Simulation summary

Ni2SiGe (No. 26), -1.5% uniaxial strain along [010] | MACE-MPA-0 (machine-learned potential) | mean atomic volume: 12.8 A^3/atom
GaAlP2 (R3m), +3.6% biaxial strain in the (0001) plane | DFT-PBE | mean atomic volume: 22.3 A^3/atom
CuAu-I ordered InGaAs2 (No. 115) | rSCAN | mean atomic volume: 25.5 A^3/atom
PdNb2S6 (No. 12) | DFT (LDA) | mean atomic volume: 18.1 A^3/atom
KYAg10 (P6/mmm) | PET-OMAD-S (machine-learned potential) | mean atomic volume: 20.2 A^3/atom
Ga3SbN4 (Cm) | DFT (r2SCAN) | mean atomic volume: 12.8 A^3/atom
SnSi2O6 (No. 5) | rigid-ion Morse (force field) | mean atomic volume: 14.8 A^3/atom
KScPb2O6 (No. 38), at 4 GPa | PET-OMat-S (machine-learned potential) | mean atomic volume: 15.2 A^3/atom
GaAlSb2 (No. 8), Cm order with 39% unlike pairs | DFT (r2SCAN) | mean atomic volume: 29.2 A^3/atom
Ba2NF (No. 164) | PET-MAD-S 1.6 (machine-learned potential) | mean atomic volume: 22.4 A^3/atom
MoTeC2Se2 (No. 10) | DFT (LDA) | mean atomic volume: 20.2 A^3/atom
SrRu2ZrO6 (No. 225) | SevenNet-0 (machine-learned potential) | mean atomic volume: 12.1 A^3/atom
WMo2Ni2 (No. 12), -2% uniaxial strain along [100] | DFT-PBE | mean atomic volume: 13.8 A^3/atom
SrFe2HfO6 (No. 155) | DFT-PBEsol | mean atomic volume: 10.6 A^3/atom
Bi2O3 (No. 43), -1% biaxial strain in the (010) plane | DFT-PBEsol | mean atomic volume: 16.2 A^3/atom [expt.: unstrained Bi2O3 (P-421c): volume 16.91 Å³/atom (diffraction)]
Zr2Nb3CN4 (Immm), -3% biaxial strain in the (001) plane | MACE-MPA-0 (machine-learned potential) | mean atomic volume: 11.4 A^3/atom
Y3Sc4GaN8 (Pm) | DFT-PBE | mean atomic volume: 12.7 A^3/atom
Li6TeO6 (R-3), +3.6% biaxial strain in the (0001) plane | PET-OMAD-S (machine-learned potential) | mean atomic volume: 10.5 A^3/atom [expt.: unstrained Li6TeO6 (R-3): volume 9.69 Å³/atom (diffraction)]
beta-Y2Si2O7 (C2/m) | DFT-PBE | mean atomic volume: 13.3 A^3/atom [expt.: volume 12.91 Å³/atom (100 K, diffraction)]
CdInGaO4 (No. 74) | MACE-MPA-0 (machine-learned potential) | mean atomic volume: 13.1 A^3/atom
ZrNiH2 (No. 65) | DFT-PBE | mean atomic volume: 9.0 A^3/atom
alpha-MnTe | PET-OMat-S (machine-learned potential) (remark: not the ground state) | mean atomic volume: 23.2 A^3/atom [expt.: volume 25.20 Å³/atom (diffraction)]
MgZn (Fd-3m) | DFT (r2SCAN) | mean atomic volume: 17.2 A^3/atom
Ag3Cu3AlSn (Pm), +1.2% biaxial strain in the (001) plane | DFT (r2SCAN) | mean atomic volume: 15.6 A^3/atom
Ga3Al2PAs4 (No. 160) | GFN1-xTB (tight binding) | mean atomic volume: 22.7 A^3/atom
cotunnite-type PbF2 | SevenNet-l3i5 (machine-learned potential) | mean atomic volume: 16.9 A^3/atom [expt.: volume 15.91 Å³/atom (diffraction)]
DyMn2CP (No. 63) | DFT-PBE | mean atomic volume: 13.0 A^3/atom
ReMoO6 (P4mm), +3% uniaxial strain along [100] | PET-OMat-S (machine-learned potential) | mean atomic volume: 13.9 A^3/atom
BaSrHfSnO6 (No. 131), -3% biaxial strain in the (001) plane | PET-MAD-S 1.6 (machine-learned potential) | mean atomic volume: 13.4 A^3/atom
MoSi2-type FeAl2 | MACE-MPA-0 (machine-learned potential) | mean atomic volume: 12.4 A^3/atom
cubic Cs3Sb (Fm-3m), +1.6% biaxial strain in the (110) plane | PET-OMAD-S (machine-learned potential) | mean atomic volume: 46.7 A^3/atom
Li2HfMoO6 (C2) | DFT-PBE | mean atomic volume: 12.6 A^3/atom